Computed values

Calculations on In₇P₂As₅ (space group R3m, No. 160) with r²SCAN+D3(BJ)-ATM yield a mean atomic volume of 27 Å3/atom. Calculations on Mn₅NiSn₂N₂ (space group I4/mmm, No. 139) with SevenNet-l3i5 (machine-learned potential) yield a mean atomic volume of 12 Å3/atom. With r2SCAN, we obtain for Cs₂ZnF₅ (space group P4/mmm, No. 123) (biaxial ε∥ = -1%, (001) plane) a mean atomic volume of 21 Å3/atom. Calculations on RbK₂F₃ (space group Immm, No. 71) with LDA yield a mean atomic volume of 19 Å3/atom. Calculations on CrSn₂ (space group P6₂22, No. 180) with r2SCAN (remark: not the ground state) yield a mean atomic volume of 22 Å3/atom. Measurements on CrSn2 (Fddd) find a volume of 19.60 Å³/atom (diffraction). Calculations on ordered Mg₀.₅Hg₀.₅Se₀.₇₅Te₀.₂₅ (space group P3m1, No. 156) (biaxial ε∥ = +1%, (0001) plane) with r2SCAN yield a mean atomic volume of 30 Å3/atom. With LDA, we obtain for cubic ZrN (ε_[001] = +2.4%, uniaxial) a mean atomic volume of 12 Å3/atom. Experiment gives unstrained ZrN (Fm-3m) a volume of 11.99 Å³/atom (diffraction). Calculations on CuAlTe₂ (space group I4̄2d, No. 122) with LDA yield a mean atomic volume of 26 Å3/atom. With optB88-vdW, we obtain for Zr3TiS8 (space group R-3m) a mean atomic volume of 22 Å3/atom. Calculations on CdSiPAs (space group I212121) with PET-OMAD-S (machine-learned potential) yield a mean atomic volume of 22 Å3/atom. Calculations on Sr₂GeO₄ (space group P2₁/m, No. 11) (at 6 GPa) with PBEsol yield a mean atomic volume of 14 Å3/atom. Calculations on Sn2Ge2RuP4 (space group P1) with PBEsol yield a mean atomic volume of 20 Å3/atom.